{"formula": "Ca3Pt2In3(10-10) surface", "sg": "P-62m, #189", "case": "19.1 Å thick film", "xc": "vdW-DF-cx", "work function [eV]": 3.02}
{"formula": "AgBi2Se3Cl(010) surface", "sg": "P2_1/m, #11", "case": "8.2 Å thick film", "xc": "DFT (LDA)", "remark": "doubtful: it includes the strain energy of another functional's geometry", "surface energy [J/m2]": 0.48}
{"formula": "YbAu2(110) surface", "sg": "I4/mmm, #139", "case": "12.9 Å thick film", "xc": "DFT-PBEsol", "surface energy [J/m2]": 0.86}
{"formula": "Hf4GaSnN2", "sg": "P-6m2, #187", "case": "point defect Ta(Hf) (site 2 of 2), sublattice concentration 1/16", "xc": "DFT-HSE06", "substitution energy [eV]": 1.07}
{"formula": "Ni2AuGa(100) surface", "sg": "Pmma, #51", "case": "8.9 Å thick film", "xc": "HSEsol", "work function [eV]": 4.33}
{"formula": "K3F2Br(100) surface", "sg": "Immm, #71", "case": "8.5 Å thick film", "xc": "WC", "surface energy [J/m2]": 0.33}
{"formula": "Hf3VSe6Te2", "sg": "Pm, #6", "xc": "TASK", "density of states within about 0.4 eV of the Fermi level [states/eV per atom]": 0.397, "spin polarisation near the Fermi level [%]": 62.81, "largest spin moment on one atom [μB]": 1.977}
{"formula": "SrCaZnN2", "sg": "I4mm", "xc": "mTASK", "electron effective mass [m_e]": 1.29}
{"formula": "rock-salt GaTe", "case": "point defect I(Te), sublattice concentration 1/16", "xc": "DFT-PBEsol", "density of states within about 0.4 eV of the Fermi level [states/eV per atom]": 0.394}
{"formula": "alpha-CaAlF5", "expt.": "volume 13.09 Å³/atom (diffraction)", "xc": "DFT-PBEsol", "volume [Å³/atom]": 13.1}
{"formula": "CsCuS", "sg": "Cmcm, #63", "case": "neutral point defect V(Cu), 36-atom host supercell, chemical potentials taken from the elemental phases", "xc": "DFT-r2SCAN", "formation energy [eV]": 1.12}
{"formula": "Mo6Ag(100) surface", "sg": "Fmmm, #69", "case": "7.8 Å thick film", "xc": "r²SCAN+SOC", "remark": "doubtful: it includes the strain energy of another functional's geometry", "surface energy [J/m2]": 2.84}